Crystal; Symmetry; System; Theory; Calculated band gap E_g [eV]; measured
orthorhombic Pb2SeTe; Pmmn, #59; (100) face, film thickness 17.7 Å; HSE12; 1.19; bulk PbSe0.5Te0.5 (alloy, Fm-3m): band gap 0.3 eV (300 K, optical gap)
Ga2Al3Sb5; I-4m2; (100) surface, 8.7 Å film; HISS; 1.49; -